First-principles data

We ran PET-OMat-S (machine-learned potential) on TiMoSi4 (titanium molybdenum silicide) [Amm2] and found that its volume is 14.2 Å^3/atom. We ran PBE on InAlGa2O6 [R3] (+2% uniaxial strain along [1-100]) and found that its volume is 10.6 Å^3/atom. When WPtS4 (tungsten platinum sulfide) [P-6m2] is calculated with r2SCAN+D3(BJ), the volume is 18.7 Å^3/atom. We ran PBEsol on ordered InAs0.5Sb0.5 [P4/mmm] and found that its volume is 25.2 Å^3/atom. When cubic lanthanum orthoferrite (at a pressure of 4 GPa) is calculated with CHGNet 0.3.0 (machine-learned potential), the volume is 12.1 Å^3/atom. Measurements on LaFeO3 (Pnma) at ambient pressure find a volume of 12.11 Å³/atom (diffraction). When intermetallic Ta6Mo [C2/m] is calculated with PBEsol, the volume is 17.3 Å^3/atom. We ran MACE-MPA-0 (machine-learned potential) on SnSi4C [P3m1] ((0001) in-plane biaxial strain of +1.6%) (remark: doubtful: it relaxed to a cell whose proportions differ from the given one's by over 8%) and found that its volume is 18.8 Å^3/atom. When SrCeCuO4 [I4mm] (at 15 GPa) is calculated with PBE, the volume is 12.0 Å^3/atom. We ran PET-OMat-S (machine-learned potential) on intermetallic Cu2PdSn [F-43m] and found that its volume is 15.3 Å^3/atom. We ran PBE on 3C-SiC [F-43m] and found that its volume is 10.5 Å^3/atom. In the lab, it shows a volume of 10.35 Å³/atom (diffraction). When zinc silicon nitride (ZnSiN2) [P-6m2] is calculated with PET-MAD-S 1.6 (machine-learned potential), the volume is 11.9 Å^3/atom. When CoPt3Ni4Si8 [Cm] is calculated with SevenNet-0 (machine-learned potential), the volume is 13.4 Å^3/atom. We ran PET-OMat-S (machine-learned potential) on ordered Si0.875Ge0.125 [P-43m] and found that its volume is 20.8 Å^3/atom. We ran PBEsol on Ge2Sb2S5 [Cm] ((001) in-plane biaxial strain of +2%) and found that its volume is 23.1 Å^3/atom. When SnSiGe2 [I-42d] (-3% biaxial strain in the (001) plane) is calculated with PBEsol, the volume is 23.7 Å^3/atom. We ran PBE+D3 on Ga3AsSb2 [P3m1] (+1% biaxial strain in the (0001) plane) and found that its volume is 28.1 Å^3/atom. When filled skutterudite LaOs4P12 is calculated with PBE, the volume is 15.9 Å^3/atom. When Sb2Te3 [R-3m] is calculated with optB88-vdW, the volume is 34.3 Å^3/atom. In the lab, Sb2Te3 (R-3m) shows a volume of 31.97 Å³/atom (302 K, diffraction). When AlB2-type hafnium diboride [P6/mmm] (uniaxially strained by +1.6% along [0001]) is calculated with MACE-MPA-0 (machine-learned potential), the volume is 10.1 Å^3/atom. As measured, unstrained HfB2 (P6/mmm) has a volume of 9.90 Å³/atom (diffraction). We ran PBEsol on SiGe [P3m1] and found that its volume is 21.2 Å^3/atom. We ran PET-OMAD-S (machine-learned potential) on Pb [Im-3m] and found that its volume is 29.9 Å^3/atom. Experiment gives Pb (Fm-3m) a volume of 30.33 Å³/atom (diffraction). We ran rev-vdW-DF2 on mercury(II) bromide (HgBr2) [P42/nmc] ((001) in-plane biaxial strain of -2%) and found that its volume is 32.9 Å^3/atom. In experiments on unstrained HgBr2 (Cmc21), the volume is 32.73 Å³/atom (diffraction). We ran SevenNet-l3i5 (machine-learned potential) on Sn2SiGe3 [P3m1] and found that its volume is 26.9 Å^3/atom. When ordered InTe0.5Se0.5 [R3m] is calculated with PBE+D3(BJ)+SOC, the volume is 32.1 Å^3/atom.